Computed values

We ran DFT (PBE) on an isolated sheet of NaNbCl6 (-1.5% biaxial strain in its plane) and found that its electron affinity is 5.4 eV.
We ran B3LYP on trigonal ordered In0.5Al0.5N (P3m1) (at 6 GPa) and found that its calculated band gap is 2.6 eV. As measured, In0.5Al0.5N (alloy, wurtzite, P63mc) has an optical gap of 2.56 eV (film, sputtered on sapphire, degenerate n-type 10^20-10^21 cm-3, Burstein-Moss shifted).
When fcc Cu is calculated with vdW-DF-C09, the volume is 11 Å³/atom. Experiment gives it a volume of 11.81 Å³/atom (diffraction).
When orthorhombic MgCd2SnO4 (Amm2) is calculated with PBE+D3(BJ), the volume is 15 Å³/atom.
We ran DFT (PBE) on monoclinic ordered Hf0.25Ti0.75Si (P21/m) (+1.5% biaxial strain in the (001) plane) and found that its longest distance from Si to its first shell of neighbours is 2.865 Å and its strain normal to the (001) plane is -0.803 %.
We ran DFT (PBEsol) on tetragonal ordered Hf0.25Zr0.25Ti0.5O2 (I-4m2) and found that its mean electron mass is 1.26 m_e.
When ZnSiN2 (P3m1) is calculated with PET-OMAD-S (machine-learned potential), the elastic constant C44 is 72.52 GPa, the Poisson's ratio (Hill average) is 0.280, the longitudinal speed of sound in a polycrystal is 7.982 km/s, the transverse speed of sound in a polycrystal is 4.414 km/s and the elastic Debye temperature is 669.5 K.
When orthorhombic Ta2O5 (Cmmm) (+1.2% biaxial strain in the (010) plane) is calculated with DFT (PBEsol), the lattice constant a is 3.892 Å, the lattice constant b is 12.92 Å, the lattice constant c is 3.912 Å, the density is 7.459 g/cm³, the mean distance to the nearest neighbour is 1.947 Å and the shortest distance from O to its first shell of neighbours is 1.902 Å. In experiments on unstrained Ta2O5 (β (orthorhombic)), the density is 8.18 g/cm³ (296 K).